Simulation summary

Calculations on tetragonal lanthanum carbide with r²SCAN yield an energy of formation of -0.32 eV per atom. When LaC2 (I4/mmm) is measured, the formation enthalpy is -17 kcal/mol (298 K).

With LDA, we obtain for Pd2Ga (Pnma) an energy of formation of -0.67 eV per atom. As measured, it has a formation enthalpy of -193.2 kJ/mol, or -0.6675 eV/atom (powder, direct synthesis calorimetry).

Calculations on Au2Pd2Mg3H2 (I4/mmm) with r²SCAN yield an energy of formation of -0.38 eV per atom.

Calculations on Sr2P2O7 (Pnma) with r²SCAN yield an energy of formation of -3.02 eV per atom.

With HSE, we obtain for lithium metaantimonate (R3c) an energy of formation of -1.68 eV per atom.

With r²SCAN, we obtain for Rh5Y (P6/mmm) an energy of formation of -0.33 eV per atom.

Calculations on Sn4Li2Sb3 (R-3m) with GGA-PBEsol yield an energy of formation of -0.14 eV per atom.

With GGA-PBE, we obtain for RuVNb2 (P4/mmm) an energy of formation of -0.21 eV per atom.

With r²SCAN, we obtain for InF3 (Imma) an energy of formation of -2.80 eV per atom. In experiments on InF3 (R-3c), the formation enthalpy is -1189 kJ/mol, or -3.081 eV/atom.

With r²SCAN, we obtain for LiB3 (P6/mmm) an energy of formation of -0.23 eV per atom.

With r²SCAN, we obtain for PdLiGe2 (Pbam) an energy of formation of -0.33 eV per atom.

With r²SCAN, we obtain for BaNi2Ge (Pmmn) an energy of formation of -0.19 eV per atom.